ordered W0.5Mo0.5SSe (Pm), -3% biaxial strain in the (001) plane by GFN1-xTB (tight binding) (remark: doubtful: it relaxed to a cell whose proportions differ from the given one's by over 8%; without LO-TO splitting) => top optical phonon 411 cm⁻¹
C15 ScFe2 by SevenNet-l3i5 (machine-learned potential) (remark: without LO-TO splitting) => top optical phonon 341 cm⁻¹
Ca2ZrSnO6 (P4/mmm) by LDA (remark: without LO-TO splitting) => top optical phonon 873 cm⁻¹
Pb2HgSe3 (Immm) by PET-OMat-S (machine-learned potential) (remark: without LO-TO splitting) => top optical phonon 132 cm⁻¹
Sr2HfSnO6 (Fm-3m), at 4 GPa by MACE-MPA-0 (machine-learned potential) (remark: without LO-TO splitting) => top optical phonon 826 cm⁻¹
CoNiAl2 (P4/mmm), +2.4% biaxial strain in the (100) plane, other dimensions held by PET-OMAD-S (machine-learned potential) (remark: without LO-TO splitting) => top optical phonon 342 cm⁻¹
Sr2HfGeO6 (Fm-3m) by PBEsol (remark: without LO-TO splitting) => top optical phonon 839 cm⁻¹
AgCu4PdSn2 (R3m) by PET-OMat-S (machine-learned potential) (remark: without LO-TO splitting) => top optical phonon 170 cm⁻¹
gallium monophosphide (GaP) (P6_3mc), on the lattice of InP by GFN1-xTB (tight binding) (remark: without LO-TO splitting) => top optical phonon 243 cm⁻¹ [expt.: unstrained GaP (zinc blende, F-43m): highest zone-centre phonon 367 cm⁻¹ (Raman spectroscopy)]
CaZn2As2 (P-3m1) by PBEsol (remark: without LO-TO splitting) => top optical phonon 214 cm⁻¹
InAlPAs (R3m), +2% biaxial strain in the (0001) plane, other dimensions held by PBEsol (remark: without LO-TO splitting) => top optical phonon 349 cm⁻¹
tiemannite (mercury(II) selenide), -2.4% biaxial strain in the (111) plane by Stillinger-Weber (force field) (remark: without LO-TO splitting) => top optical phonon 223 cm⁻¹ [expt.: unstrained HgSe (F-43m): highest zone-centre phonon 133 cm⁻¹ (90 K, Raman scattering)]
gamma-phosphorus(V) nitride (Imm2), -3.6% biaxial strain in the (001) plane, other dimensions held by LDA (remark: without LO-TO splitting) => top optical phonon 1214 cm⁻¹
ordered GeS0.5Se0.5, two-dimensional (2D) nanosheet, +1% biaxial strain in its plane by PET-OMat-S (machine-learned potential) (remark: doubtful: it relaxed to a cell whose proportions differ from the given one's by over 8%; without LO-TO splitting) => top optical phonon 303 cm⁻¹
rocksalt common salt (Fm-3m) by PBE (remark: without LO-TO splitting) => top optical phonon 152 cm⁻¹ [expt.: NaCl (Fm-3m): highest zone-centre phonon 164 cm⁻¹ (film, far-infrared transmission)]
baria (BaO) (P4/nmm), on the lattice of PbO by r²SCAN+rVV10 (remark: without LO-TO splitting) => top optical phonon 458 cm⁻¹ [expt.: unstrained BaO (Fm-3m): highest zone-centre phonon 146 cm⁻¹ (infrared TO mode)]
PtAsF, two-dimensional (2D) nanosheet by r2SCAN (remark: without LO-TO splitting) => top optical phonon 350 cm⁻¹
TlGaSSe (R3m) by AM05 (remark: without LO-TO splitting) => top optical phonon 247 cm⁻¹
cubic gallium monoarsenide, +1% biaxial strain in the (110) plane by MACE-MPA-0 (machine-learned potential) (remark: without LO-TO splitting) => top optical phonon 244 cm⁻¹ [expt.: unstrained GaAs (F-43m): highest zone-centre phonon 267.5 cm⁻¹ (zone-centre TO phonon)]
scandium(III) oxide (Sc2O3) (R-3c) by PBEsol (remark: without LO-TO splitting) => top optical phonon 638 cm⁻¹ [expt.: Sc2O3 (Ia-3): highest zone-centre phonon 669 cm⁻¹ (powder, Raman)]
Ni2AgIn3 (Cmmm) by PET-OMat-S (machine-learned potential) (remark: without LO-TO splitting) => top optical phonon 214 cm⁻¹
BC8 germanium, at 4 GPa by GFN1-xTB (tight binding) (remark: without LO-TO splitting) => top optical phonon 232 cm⁻¹ [expt.: Ge (diamond, Fd-3m) at ambient pressure: highest zone-centre phonon 300.6 cm⁻¹ (Raman)]
magnesium aluminium oxide (MgAl2O4) (Imma), +1.2% biaxial strain in the (010) plane by PBE (remark: without LO-TO splitting) => top optical phonon 723 cm⁻¹ [expt.: unstrained MgAl2O4 (cubic spinel, Fd-3m): highest zone-centre phonon 768 cm⁻¹ (single crystal, confocal Raman)]
CsCl-type rubidium bromide (Pm-3m) by PBEsol (remark: without LO-TO splitting) => top optical phonon 75 cm⁻¹ [expt.: RbBr (Fm-3m): highest zone-centre phonon 88 cm⁻¹ (film, far-infrared transmission)]